In2PSb (P-4m2); PBE+D4 (remark: without LO-TO splitting); highest optical phonon frequency at Γ: 278 1/cm
tetragonal LaAlO3 (I4/mcm, No. 140), (001)-plane biaxial strain: +1%; DFT (PBE) (remark: without LO-TO splitting); highest optical phonon frequency at Γ: 721 1/cm
SnZnSeTe (R3m); DFT-LDA (remark: without LO-TO splitting); highest optical phonon frequency at Γ: 188 1/cm
tetragonal Li3SbO4 (I4/mmm, No. 139); DFT (PBEsol) (remark: without LO-TO splitting); highest optical phonon frequency at Γ: 691 1/cm
tetragonal MoCrNi2 (P4/mmm, No. 123); DFT (PBE) (remark: doubtful; without LO-TO splitting); highest optical phonon frequency at Γ: 258 1/cm
rhombohedral LaAlH6 (R-3m, No. 166), (0001)-plane biaxial strain: -0.5%; DFT (PBEsol) (remark: without LO-TO splitting); highest optical phonon frequency at Γ: 1633 1/cm
HfNb3O8 (P-42m); SevenNet-l3i5 (machine-learned potential) (remark: without LO-TO splitting); highest optical phonon frequency at Γ: 628 1/cm
anatase-type ZrO2 (I41/amd); DFT (PBEsol) (remark: without LO-TO splitting); highest optical phonon frequency at Γ: 618 1/cm [measured: ZrO2 (monoclinic, P21/c): highest zone-centre phonon = 753 cm⁻¹ (powder, Raman spectroscopy)]
2H-MoTe2; rev-vdW-DF2 (remark: without LO-TO splitting); highest optical phonon frequency at Γ: 285 1/cm [measured: highest zone-centre phonon = 290 cm⁻¹ (micro-Raman)]
InN; PBE+D3 (remark: without LO-TO splitting); highest optical phonon frequency at Γ: 541 1/cm [measured: InN (F-43m): highest zone-centre phonon = 457 cm⁻¹ (film, Raman scattering)]
BN (P-6m2), +1.5% shear strain between [1-100] and [0001]; GFN1-xTB (tight binding) (remark: doubtful: differences from other cells or methods may come from unequal k-meshes, smearings or other settings; without LO-TO splitting); highest optical phonon frequency at Γ: 1255 1/cm [measured: unstrained BN (hexagonal, AA' stacking, P63/mmc): highest zone-centre phonon = 1367 cm⁻¹ (infrared spectroscopy)]
spinel Co3O4, +4.5% (001) biaxial strain, out-of-plane dimension fixed; DFT (PBE) (remark: doubtful; without LO-TO splitting); highest optical phonon frequency at Γ: 513 1/cm [measured: unstrained Co3O4 (spinel, Fd-3m): highest zone-centre phonon = 694 cm⁻¹ (powder, Raman spectroscopy)]
monoclinic K4AgAlSn2 (C2/m, No. 12); PET-OMAD-S (machine-learned potential) (remark: without LO-TO splitting); highest optical phonon frequency at Γ: 364 1/cm
tetragonal LiBe2Ge2 (P4/nmm, No. 129); PET-MAD-S 1.6 (machine-learned potential) (remark: without LO-TO splitting); highest optical phonon frequency at Γ: 618 1/cm
GaNbCGe (R3m); PET-OMAD-S (machine-learned potential) (remark: without LO-TO splitting); highest optical phonon frequency at Γ: 630 1/cm
orthorhombic AlB5N3P3 (Amm2, No. 38); PET-OMat-S+D3(BJ) (machine-learned potential) (remark: without LO-TO splitting); highest optical phonon frequency at Γ: 1564 1/cm
SnSe2, atomically thin sheet; SevenNet-0+D3(BJ) (machine-learned potential) (remark: without LO-TO splitting); highest optical phonon frequency at Γ: 197 1/cm
HfZrSe4 (C2/m), +1% biaxial strain in the (100) plane; PET-OMat-S+D3(BJ) (machine-learned potential) (remark: without LO-TO splitting); highest optical phonon frequency at Γ: 239 1/cm
rhombohedral Hg2NBr (R3m, No. 160); PBE+D3(BJ) (remark: without LO-TO splitting); highest optical phonon frequency at Γ: 460 1/cm
orthorhombic ordered Sn0.5Ge0.5O2 (Cmmm, No. 65), [100] axis strained uniaxially by +1%; DFT (PBE) (remark: without LO-TO splitting); highest optical phonon frequency at Γ: 737 1/cm
tetragonal Pb3CGe2 (I-4m2, No. 119); PET-OMAD-S (machine-learned potential) (remark: without LO-TO splitting); highest optical phonon frequency at Γ: 388 1/cm
monoclinic ordered Ge0.5Si2.5N4 (Pm, No. 6), (100)-plane biaxial strain: -3.6%; DFT (PBEsol) (remark: without LO-TO splitting); highest optical phonon frequency at Γ: 1092 1/cm
NbSe2, atomically thin sheet; DFT (PBE) (remark: without LO-TO splitting); highest optical phonon frequency at Γ: 284 1/cm
tetragonal AgAlTe2 (I-42d, No. 122), (001)-plane biaxial strain: +0.8%; DFT (PBE) (remark: without LO-TO splitting); highest optical phonon frequency at Γ: 299 1/cm